crystal & space group & system & lab value & functional & V/N [Å3/atom] \\
\hline
ordered GaP0.75As0.25 & Amm2, #38 & - & - & r2SCAN & 21 \\
CaNa2SiO4 & I-42m, #121 & - & CaNa2SiO4 (P213): volume 13.08 Å³/atom (diffraction) & SevenNet-0 (machine-learned potential) & 13 \\
ZrHf2C3 & Cmcm, #63 & -0.8% biaxial strain in the (001) plane & - & PBE & 13 \\
SnSi5C3Ge3 & P3m1, #156 & - & - & PBE & 17 \\
TiIrO4 & I-4m2 & +2% uniaxial strain along [110] & - & PBE & 12 \\
Fe5Mn5B4Si2 & Cm, #8 & - & - & PBEsol & 10 \\
AlB2-type TiB2 & - & - & volume 8.55 Å³/atom (diffraction) & PBE & 9 \\
ordered AlP0.5Sb0.5 & R3m, #160 & at 4 GPa & - & PBEsol & 23 \\